Calculated properties

According to DFT-r2SCAN, PbZnSe2 (space group Pmn21) (on the lattice of HgZnSe2) (remark: doubtful: a control may not isolate what it is meant to, or may not be quite as described) has a theoretical band gap of 0.94 eV.
According to HSEsol, Au (space group Fm-3m, #225) has a theoretical band gap of 0.00 eV. In experiments on it, the band gap is 0 eV (a metal, no gap).
According to DFT-HSE06, PdAg₃ (space group I4/mmm, #139) has a theoretical band gap of 0.00 eV.
At the TASK level, Na₂Ga₂O₂SSe (space group Pm, #6) ((001) biaxial strain, ε_∥ = +2%, ε_⊥ = 0) shows a theoretical band gap of 4.17 eV.
According to DFT-r2SCAN, polar orthorhombic ZrO₂ has a theoretical band gap of 4.40 eV. Measurements on ZrO2 (phase not stated) find a band gap of 5.8 eV (gate oxide).
At the M06-SX level, ZrZn₂Sb (space group I-4m2, #119) shows a theoretical band gap of 0.00 eV.
At the r2SCAN50 level, MgCu₂GeSeTe₃ (space group Cm, #8) (same cell size and shape as MgCu₂SiSeTe₃) shows a theoretical band gap of 3.23 eV.
At the WC level, SrSn3Se4 (space group Cmmm) shows a theoretical band gap of 0.00 eV.
At the DFT-HSE06 level, Ti₂PtNiGe₂ (space group P-4m2, #115) shows a theoretical band gap of 0.59 eV.
At the WC level, Sc2InN3 (space group P-3m1) (+1% uniaxial strain along [0001], other dimensions held) shows a theoretical band gap of 0.92 eV.
At the DFT-HSE06 level, GaAl2N3 (space group Imm2) shows a theoretical band gap of 4.54 eV. In experiments on GaAl2N3 (alloy, P63mc), the band gap is 4.87 eV (film, optical transmittance and reflectance).
At the r2SCANh level, ordered Mg₀.₅Cd₀.₂₅Zn₀.₂₅Se (space group P-4m2, #115) (-2% isotropic strain within the (110) plane) shows a theoretical band gap of 2.76 eV.